Simulation summary

compound & symmetry & case & functional & computed band-gap energy [eV] & measured \\
\hline
CaMg14Nb intermetallic & P-6m2 & +1.6% biaxial strain in the (0001) plane & WC & 0.00 & - \\
AuGaO2 & R3m & - & rev-vdW-DF2 & 0.00 & - \\
Ge4SSe3 & Pm & - & DFT (PBE) & 0.78 & GeS0.25Se0.75 (alloy, Pnma): band gap = 1.27 eV (nanostructure, diffuse reflectance) \\
CuGaS2 (copper gallium sulfide) & P4/mmm & -2.4% uniaxial strain along [001] & DFT (LDA) & 0.00 & unstrained CuGaS2 (I-42d): band gap = 2.4 eV \\
HfTiSi2O8 & Pmmm & -4.5% biaxial strain in the (010) plane & r2SCANh & 2.66 & - \\
CdZnNb2O7 (cadmium zinc niobium oxide) & C2 & - & HSE06@PBE & 5.03 & - \\
GaB2N2P & Cm & - & GW (G0W0@PBE) & 2.29 & - \\
YGa2Al3N6 (yttrium gallium aluminum nitride) & P3m1 & +1% biaxial strain in the (11-20) plane & HSE06@PBE & 3.18 & - \\
Pb2HfTiO6 & I4mm & - & hybrid DFT (HSE06) & 3.47 & - \\
hawleyite (CdS) & - & -0.75% biaxial strain in the (110) plane & DFT (PBEsol) & 1.00 & unstrained CdS (zincblende, F-43m): band gap = 2.4 eV (300 K, direct) \\
SnGeSb4Te8 & - & 2D sheet, +4% biaxial strain in its plane & SCAN & 0.23 & - \\
Pt3Ni3GeSi2 & I-4m2 & +0.75% biaxial strain in the (001) plane & DFT (PBEsol) & 0.00 & - \\